First-principles data

At the r²SCAN level, ScCoNiZn (F-43m, #216) shows a Re εr at 633 nm wavelength of -4.6 and an imaginary part of the dielectric constant at a wavelength of 633 nm of 23.
At the r2SCAN+rVV10 shifted to the HSE06 gap level, RbNa2MnS4 (I-42m, #121) shows a computed absorption onset relative to the band gap of 0.12 eV, an E_onset (direct absorption, α = 10/μm) of 2.22 eV, an α at 589 nm (direct transitions only) of 5.1 per μm and an ideal PCE at 0.5 μm absorber thickness (direct transitions only) of 21.4 %.
According to r²SCAN, LaCuGaAl (R3m) has a shear modulus μ of 46.9 GPa, a Young's modulus of 116 GPa, a ν of 0.24, a density ρ of 5.88 g/cc, a hydrostatic bulk modulus of 73.9 GPa and an AU of 1.1.
As measured, Y3Si2O6Cl5 (C2/m) has a volume of 19.24 Å³/atom (diffraction). According to r²SCAN, Y3Si2O6Cl5 (C2/m, #12) has a mean atomic volume of 19 Å3/atom.
According to r²SCAN, Au4InSnBi2 (Imma, #74) has a Re εr at 633 nm wavelength of -28 and an imaginary part of the dielectric constant at a wavelength of 633 nm of 21.
At the r²SCAN level, Sc10In3Bi3 (P-62m, #189) shows a heat of formation of -0.6 eV/atom.
At the HSE06 level, BaSrGaGeN (P21/m, #11) shows a computed smallest direct gap of 0.92 eV and a computed energy gap including spin-orbit interaction of 0.36 eV.
According to HSE06, AuAlS2 (R-3m) has a computed smallest direct gap of 3.04 eV, a computed energy gap including spin-orbit interaction of 2.41 eV and a computed lowest direct energy gap with spin–orbit effects of 2.83 eV.
At the r2SCAN+rVV10 level, CsYBeTe3 (Cmcm, #63) shows an electron effective mass m* of 0.54 m0.
At the r²SCAN level, Ti3Pd5 (Cmmm, #65) shows a mean atomic volume of 15 Å3/atom.
According to r²SCAN, Li6Tl3In (P21/m, #11) has a free-carrier plasma frequency of 4.85 eV, a r.m.s. Fermi speed of 7.57 ×10⁵ m/s, a ρλ of 16.8 ×10⁻¹⁶ Ω m², a minimum plasma energy ħω_p of 4.45 eV, a plasma frequency along the direction where it is highest of 5.27 eV and a figure of merit ρλ along the optimal transport axis of 14.7 ×10⁻¹⁶ Ω m².
According to r²SCAN, Mg2HfIn4 (Cmmm) has an average Mg Bader charge of 1.46 e, an average Hf Bader charge of 0.91 e and an average In Bader charge of -0.96 e.
According to r²SCAN, CaFe6Al6 (Immm) has a compression modulus of 115 GPa.
According to r²SCAN, NiRh2Pt (P4/mmm, #123) has a 3d-projected local density of states at the Fermi level per eV per nickel atom of 0.94, a 4d-projected local density of states at the Fermi level per eV per rhodium atom of 1.10 and a 5d-projected local density of states at the Fermi level per eV per platinum atom of 0.68.
According to r²SCAN, ScCu8 (I4/mmm, #139) has a CIE L* of 78, a CIELAB a* (+ red, − green) of 9, a CIE 1976 b* coordinate of 6 and a CIELAB chroma of 11.
According to r²SCAN, BaN2F (Pmmn) has a CIE L* of 14, a CIELAB a* (+ red, − green) of 0.00, a CIE 1976 b* coordinate of -17 and a CIELAB chroma of 17.